Calculated properties

formula  space group  case  method  remark  top optical phonon [cm-1]  observed
rutile-type ZrO2  -  (001) biaxial strain, ε = +2.4%  PET-MAD-S 1.6 (machine-learned potential)  without LO-TO splitting  737  unstrained ZrO2 (monoclinic, P21/c): highest zone-centre phonon 753 cm⁻¹ (powder, Raman spectroscopy)
Cd1 Cu1  Fd-3m, No. 227  -  DFT-PBE  without LO-TO splitting  179  -
zinc-blende ZnTe  -  (001) biaxial strain, ε = +1.6%  PET-OMat-S (machine-learned potential)  without LO-TO splitting  161  unstrained ZnTe (F-43m): highest zone-centre phonon 176.8 cm⁻¹ (inelastic neutron scattering at room temperature)
C3 Ti5 W1  Cm, No. 8  -  PET-MAD-S 1.6 (machine-learned potential)  without LO-TO splitting  705  -
HgZnSe2  P3m1  +1.5% shear strain between [11-20] and [1-100]  MACE-MPA-0+D3(BJ) (machine-learned potential)  without LO-TO splitting  202  -
As3 Ba1 La3 S1  P-6m2, No. 187  -  MACE-MPA-0 (machine-learned potential)  without LO-TO splitting  241  -
Ge2 S8 Ti1 Zr1  Immm, No. 71  -  MACE-MPA-0 (machine-learned potential)  without LO-TO splitting  360  -
Cd3Hg3Zn2Se8  Cmm2  +1.6% biaxial strain in the (001) plane  PET-OMat-S (machine-learned potential)  without LO-TO splitting  189  -